{"compound": "ZnCu2WO4", "space_group": "P4/mmm", "method": "rev-vdW-DF2", "mean atomic volume [Å3/atom]": 10.4}
{"compound": "TiAlI6", "space_group": "R3", "system": "at the lattice parameters of TiCrI6", "method": "LDA+U", "magnetic moment [μB/atom]": 0.12}
{"compound": "PtSn4", "space_group": "Ccce", "system": "(001) plane strained biaxially by +1.5%", "method": "r2SCAN", "remark": "doubtful", "average DOS within approximately ±0.2 eV of the Fermi level [states/eV per atom]": 0.330, "E(ε) − E(0) [meV atom⁻¹]": 4.073}
{"compound": "wurtzite GaAs", "space_group": "P63mc", "system": "under uniaxial strain of +2.4% in the [0001] direction", "method": "B3LYP", "theoretical band gap [eV]": 1.39, "measured": "unstrained GaAs (phase not stated): band gap = 1.42 eV (298 K, direct, intrinsic)"}
{"compound": "InAlN2", "space_group": "P3m1", "method": "PBEsol", "mean atomic volume [Å3/atom]": 12.9}
{"compound": "SnGeSi4N8", "space_group": "Pm", "method": "PET-MAD-S 1.6 (machine-learned potential)", "B0 [GPa]": 210}
{"compound": "InAl2Sb3", "space_group": "P3m1", "method": "LDA", "lowest q = 0 optical phonon frequency ν_opt (minus sign if imaginary) [cm^-1]": 36.62}
{"compound": "SnGeTe4", "space_group": "Cmc21", "system": "(010) plane strained biaxially by +0.75%", "method": "rev-vdW-DF2", "mean atomic volume [Å3/atom]": 31.2}
{"compound": "BiNiO3", "space_group": "R3c", "system": "(0001) plane strained biaxially by +1%", "method": "PBEsol", "strain perpendicular to the (0001) plane [%]": -1.122}
{"compound": "Fe2Co3Ni3", "space_group": "Pmc21", "system": "+5.4% shear strain between [001] and [010]", "method": "PBEsol", "average nearest-neighbor distance [Å]": 2.427, "distance from cobalt to the closest atom in its first coordination shell [Å]": 2.411, "d_max from Co to its first coordination shell [Å]": 2.513}
{"compound": "Cd2SSe", "space_group": "R3m", "system": "+1% biaxial strain in the (0001) plane", "method": "PBEsol", "mean atomic volume [Å3/atom]": 26.5}
{"compound": "1T-HfS2", "system": "-3% biaxial strain in (0001), no Poisson relaxation", "method": "PET-MAD-S 1.6+D3(BJ) (machine-learned potential)", "remark": "without LO-TO splitting", "top zone-centre optical mode [cm^-1]": 339, "measured": "unstrained HfS2 (P-3m1): highest zone-centre phonon = 338 cm⁻¹ (Raman at room temperature)"}
{"compound": "Cu3In2GaO6", "space_group": "C2/m", "method": "PBE", "effective mass of electrons [mₑ]": 0.48}
{"compound": "Mn2PAs", "space_group": "Pmc21", "system": "(001) plane strained biaxially by -0.75%", "method": "PBE", "a [Å]": 3.280, "b-axis lattice constant [Å]": 5.915, "unit cell dimension c [Å]": 5.355, "volumetric mass density [g/cc]": 6.899, "average nearest-neighbor distance [Å]": 2.300, "distance from arsenic to the closest atom in its first coordination shell [Å]": 2.346}
{"compound": "GaAl4As5", "space_group": "I-4", "method": "AM05", "theoretical direct band gap [eV]": 1.542}
{"compound": "HfGeSi4N8", "space_group": "Pm", "method": "GFN1-xTB (tight binding)", "theoretical direct band gap [eV]": 2.139}
{"compound": "thortveitite-type Cd2As2O7", "space_group": "C2/m", "system": "(001) plane strained biaxially by +1.5%", "method": "HSE06@PBE", "theoretical band gap [eV]": 3.17}
{"compound": "Mo3S5Se", "system": "free-standing 2D crystal", "method": "PBEsol", "heat of formation [eV atom⁻¹]": -0.93}
{"compound": "CaMgTa2N4", "space_group": "I-4m2", "method": "PET-OMat-S (machine-learned potential)", "lowest q = 0 optical phonon frequency ν_opt (minus sign if imaginary) [cm^-1]": 90.23}
{"compound": "Pt2SiO4", "space_group": "Fd-3m", "method": "PET-OMat-S (machine-learned potential)", "lowest q = 0 optical phonon frequency ν_opt (minus sign if imaginary) [cm^-1]": 55.36}
{"compound": "rhombohedral graphite (C)", "space_group": "R-3m", "system": "-0.75% biaxial strain in the (0001) plane", "method": "rev-vdW-DF2", "strain perpendicular to the (0001) plane [%]": -0.154}
{"compound": "LiGaSe2", "space_group": "Ima2", "method": "PBEsol+D3(BJ)", "remark": "doubtful: the gap is so narrow that the bands may be inverted", "direction-averaged hole mass mh (harmonic mean) [mₑ]": 0.433}
{"compound": "CoB", "space_group": "Pnma", "system": "2.5 GPa", "method": "rSCAN", "remark": "doubtful", "average DOS within approximately ±0.2 eV of the Fermi level [states/eV per atom]": 0.177}
{"compound": "Hf3ZrO8", "space_group": "I-42m", "method": "r2SCAN+SOC", "effective mass of electrons [mₑ]": 0.92}